## scandium gallium aluminum nitride (ScGaAlN3) in P3m1, +1.5% biaxial strain in the (0001) plane
hybrid DFT (HSE06) results
calculated minimum direct band gap: 3.410 eV

## chromium tungsten antimonide (Cr3WSb8) in P422
MACE-MPA-0 (machine-learned potential) results
V/N: 21.0 Å3/atom

## Ba-Au-Cu compound Ba2AuCu in P4/mmm
DFT-PBEsol results
remark: doubtful
⟨v_F⟩: 4.106 10⁵ m/s

## Mg2ZnSe2Te in I-4m2
PET-OMat-S (machine-learned potential) results
remark: without LO-TO splitting
ω_max(Γ): 310 1/cm

## potassium silver vanadium oxide (KAg2VO4) in I-42m, at 2.5 GPa
DFT-PBEsol results
remark: without LO-TO splitting
ω_max(Γ): 767 1/cm

## ScZnAg2 in P4mm
SevenNet-0 (machine-learned potential) results
minimum optical phonon frequency ω_min at the Γ point (imaginary modes negative): 98.16 1/cm

## In5P3AsSb in Cm, +2.25% biaxial strain in the (001) plane, other dimensions held
hybrid DFT (HSE06) results
calculated minimum direct band gap: 0.385 eV

## Ba2Rh2Si3Ge3 in C2, -0.75% uniaxial strain along [001]
DFT (r2SCAN) results
unit-cell parameter a: 6.265 angstrom
unit cell dimension b: 10.40 angstrom
unit cell dimension c: 6.218 angstrom
ρ: 6.413 g/cm³
average distance from each atom to its closest neighbor: 2.627 angstrom
smallest first-neighbour distance of silicon: 2.391 angstrom

## MgMn3SeSTe2 in Pm
HLE17 results
remark: not the ground state
directional harmonic mean hole mass ⟨1/m_h*⟩⁻¹: 0.445 m_e
maximum site-projected spin moment: 4.535 Bohr magnetons

## Mo-Cu compound MoCu3 in Pm-3m, on the lattice of MoZn3
WC results
calculated band gap: 0.00 eV

## W5Mo4 in I4/mmm
hybrid DFT (HSE06) results
DOS within ~0.2 eV of E_F: 0.366 states/eV per atom

## LiYPdSi in F-43m
PET-OMat-S (machine-learned potential) results
polycrystalline P-wave velocity: 5.050 km s⁻¹
transverse elastic wave velocity in the polycrystal: 2.544 km s⁻¹
θ_D from elastic constants: 331.5 K

## In3Al2P3Sb2 in R3m
PET-OMat-S+D3(BJ) (machine-learned potential) results
remark: without LO-TO splitting
ω_max(Γ): 422 1/cm

## cesium magnesium tin chloride (Cs2MgSnCl6) in Fm-3m
DFT-PBEsol results
effective mass of electrons: 0.44 m_e

## zirconium platinum gallium antimonide (Zr2Pt2GaSb) in I-42d, at 1 GPa
hybrid DFT (HSE06) results
remark: without LO-TO splitting
ω_max(Γ): 243 1/cm

## BaIrGeO6 in P312
HSEsol results
remark: not the ground state
minimum optical phonon frequency ω_min at the Γ point (imaginary modes negative): 90.07 1/cm

## SrHe2TiF6 in Fm-3m
DFT (LDA) results
remark: doubtful
directional harmonic mean hole mass ⟨1/m_h*⟩⁻¹: 5.652 m_e

## GeTe in P6_3/mmc
MS0 results
DOS within ~0.2 eV of E_F: 0.194 states/eV per atom
⟨v_F⟩: 6.561 10⁵ m/s

## gallium antimonide (GaSb), +2% biaxial strain in the (001) plane
DFT-PBEsol results
average lattice thermal conductivity at 300 K: 29.06 W m-1 K-1
κ_lat ⊥ c at 300 K: 29.32 W m-1 K-1
c-axis lattice thermal conductivity at 300 K: 28.53 W m-1 K-1
Tr(κ_L)/3 at 300 K with zero isotopic mass variance: 29.75 W m-1 K-1
expt.: unstrained GaSb (F-43m): thermal conductivity = 40 W/(m K) (300 K); unstrained GaSb (cubic, F-43m): thermal conductivity = 0.33 W/(cm K) (300 K); unstrained GaSb (zincblende, F-43m): thermal conductivity = 0.33 W/(cm K)

## Co2Ir2Sb4TeSe3 in P1
DFT-PBEsol results
remark: doubtful
directional harmonic mean hole mass ⟨1/m_h*⟩⁻¹: 0.325 m_e

## Lu2NS in R3m, on the lattice of Sc2NS
DFT (r2SCAN) results
average distance from each atom to its closest neighbor: 2.360 angstrom
average of the 3 shortest interatomic distances from the Lu site: 2.290 angstrom

## Mg-Ru-Ga compound MgRuGa in Pmmm
PET-OMat-S (machine-learned potential) results
V/N: 18.6 Å3/atom

## InAl5Sb6 in C222
DFT (r2SCAN) results
ρ: 4.462 g/cm³
average distance from each atom to its closest neighbor: 2.690 angstrom
unit-cell parameter a: 6.242 angstrom
unit cell dimension b: 18.73 angstrom
unit cell dimension c: 6.242 angstrom
average of the 4 shortest interatomic distances from the Sb site: 2.704 angstrom

## In-Ti-Zn-Ga compound InTiZnGa in Pmmm
HSEsol results
calculated band gap: 0.00 eV